First-principles data

chalcopyrite cadmium tin phosphide in I4̄2d by GGA-PBEsol -> density 4.850 g/cm³, mean distance to the nearest neighbour 2.528 Å, lattice constant a 5.891 Å, lattice constant c 11.57 Å, mean distance from the P site to its 4 nearest neighbours 2.535 Å; vs experimental value: density = 4.853 g/cm³ (chalcopyrite, X-ray), a = 5.9 Å
VNaS₂ in P3̄m1 by GGA-PBE -> volume 18.3 Å³/atom; vs experimental value: VNaS2 (R3m): volume = 16.98 Å³/atom (diffraction)
Zn₄Cd₃S₄Se₃ in R3m by SevenNet-l3i5+D3(BJ) (machine-learned potential) -> lowest optical phonon at the zone centre (negative if imaginary) 16.89 cm⁻¹
BiSnCuAu in P3m1, (112̄0) plane strained biaxially by +1% by GGA-PBE -> lattice constant a 4.465 Å, lattice constant c 5.427 Å, density 10.54 g/cm³, mean distance to the nearest neighbour 2.748 Å, shortest distance from Cu to its first shell of neighbours 2.646 Å, longest distance from Cu to its first shell of neighbours 2.861 Å
gallium sesquisulfide in P3̄m1 by PET-OMat-S+D3(BJ) (machine-learned potential) -> elastic constant C44 20.49 GPa, Poisson's ratio (Hill average) 0.251
AlWMo in I4mm, same cell size and shape as MoCrAl by optB88-vdW -> density of states within about 0.2 eV of the Fermi level 0.879 states/eV per atom, mean Fermi velocity 3.108 10⁵ m/s
Na₂NBr in P6̄m2 by GGA-PBEsol -> formation energy -0.78 eV/atom
TiCr₅La₃O₁₄ in P321 by PBE+U -> lattice constant a 8.136 Å, lattice constant c 5.380 Å